First-principles data

At the PET-OMat-S (machine-learned potential) level, AgInMgS2Se [Cm, No. 8] shows an atomic volume of 25.7 Å^3/atom.
According to DFT-PBEsol, AlCuIrRu [P4mm, No. 99] has an atomic volume of 13.0 Å^3/atom.
According to DFT (r2SCAN), CuIn2Te4 [P-42m] has an atomic volume of 33.2 Å^3/atom.
At the PET-OMAD-S (machine-learned potential) level, Cu2MgP2Sr [C2/m, No. 12] shows an atomic volume of 17.3 Å^3/atom.
According to DFT (r2SCAN), AsBr6CdTl [P312, No. 149] has an atomic volume of 34.5 Å^3/atom.
According to SG4, C4LuMn4Sc [F222, No. 22] has an atomic volume of 10.7 Å^3/atom.
At the DFT (r2SCAN) level, Au4Nb [I4/m, No. 87] shows an atomic volume of 17.4 Å^3/atom.
According to PET-MAD-S 1.6 (machine-learned potential), Sc8Ta [I4/mmm] has an atomic volume of 24.0 Å^3/atom.
At the PET-MAD-S 1.6 (machine-learned potential) level, Cd5STeSe3 [Cm] shows an atomic volume of 23.5 Å^3/atom.
According to DFT-PBEsol, F6PbZn [R-3, No. 148] has an atomic volume of 14.3 Å^3/atom. When F6PbZn (R-3) is measured, the volume is 13.86 Å³/atom (diffraction).
According to DFT-PBEsol, CoNi [P-6m2, No. 187] has an atomic volume of 10.4 Å^3/atom.
At the DFT-PBEsol level, ordered CuCNSe0.25S0.75 [R3m, No. 160] shows an atomic volume of 17.2 Å^3/atom.
According to MACE-MPA-0 (machine-learned potential), Co8Rh [I4/mmm, No. 139] has an atomic volume of 11.4 Å^3/atom.
According to DFT (r2SCAN), ordered Sr2Si0.5Ge0.5O4 [F222, No. 22] has an atomic volume of 15.7 Å^3/atom.
At the DFT-PBEsol level, Al5As4GaP2 [C2, No. 5] shows an atomic volume of 17.5 Å^3/atom.
At the MACE-MPA-0 (machine-learned potential) level, CNb2Si [P63/mmc, No. 194] shows an atomic volume of 14.0 Å^3/atom.
According to DFT (r2SCAN), Co3FeNi2 [P-1, No. 2] has an atomic volume of 10.9 Å^3/atom.
According to DFT (r2SCAN), ordered Cd0.25Hg0.5Zn0.25S [C2, No. 5] has an atomic volume of 24.1 Å^3/atom.
At the PET-OMAD-S (machine-learned potential) level, Ga2RhSr6 [P-62m, No. 189] shows an atomic volume of 32.7 Å^3/atom.
According to DFT-PBEsol, Zr3Nb3Pt2 [R32] has an atomic volume of 18.1 Å^3/atom.
At the mBEEF level, Ba6GaGeIn4Mg6 [P-62m, No. 189] shows an atomic volume of 32.7 Å^3/atom.
At the r2SCAN+rVV10 level, Cu4Pd [C2/m, No. 12] shows an atomic volume of 12.0 Å^3/atom. Experimentally, Cu4Pd (P42/m) has a volume of 12.44 Å³/atom (diffraction).
According to DFT-PBEsol, Ba2Ni3P8Pd [P-4m2, No. 115] has an atomic volume of 17.7 Å^3/atom.
At the DFT-PBEsol level, CuPt4 [R-3m, No. 166] shows an atomic volume of 14.4 Å^3/atom.
According to DFT (r2SCAN), ordered Sr2NiPt3Si3.5Ge0.5 [I-42m, No. 121] has an atomic volume of 18.0 Å^3/atom.
At the DFT-PBEsol level, ordered Hf2Sb0.5As0.5 [Cmcm, No. 63] shows an atomic volume of 20.1 Å^3/atom.
At the r2SCAN+rVV10 level, Gd2S3-type O3Y2 shows an atomic volume of 12.7 Å^3/atom. As measured, O3Y2 (Ia-3) has a volume of 14.87 Å³/atom (diffraction).
At the DFT (r2SCAN) level, Ba2SO5 [C2] shows an atomic volume of 18.3 Å^3/atom.
According to Stillinger-Weber (force field), CdHg6SeTeS5 [Cm] has an atomic volume of 26.5 Å^3/atom.
According to DFT (r2SCAN), MoTaW [Fmm2, No. 42] has an atomic volume of 16.5 Å^3/atom.
According to DFT (r2SCAN), CuMg2Ni [Fm-3m, No. 225] has an atomic volume of 14.4 Å^3/atom.
At the DFT-PBEsol level, Al2NP [Pmn21, No. 31] shows an atomic volume of 14.6 Å^3/atom.